OFR2 gives RuGa2 in P4/mmm a formation enthalpy of -0.2 eV atom⁻¹. Experiment gives RuGa2 (Fddd) a formation enthalpy of -123 kJ/mol (powder, high-temperature direct synthesis calorimetry).
v2-sregTM predicts that ordered Ta$_{0.5}$Nb$_{0.5}$S$_2$ in P2/m, monoclinic has a 193 nm refractive index of 2.230 and an optical extinction coefficient at a wavelength of 193 nm of 2.149.